- Cu4GeO8 [F-43m]: DFT (r2SCAN) E<sub>f</sub> -0.79 eV per atom
- LiBeBO<sub>3</sub> [P2<sub>1</sub>]: DFT (r2SCAN) V/N 7.8 Å3/atom; vs measured: LiBeBO3 (P-1): volume = 8.54 Å³/atom (293 K, diffraction)
- Sc2Pt3Ge [P63/mmc]: DFT (r2SCAN) V/N 16.9 Å3/atom
- SrRh<sub>2</sub>B<sub>2</sub> [Fddd]: DFT (PBE) magnetization M 0.00 μB per atom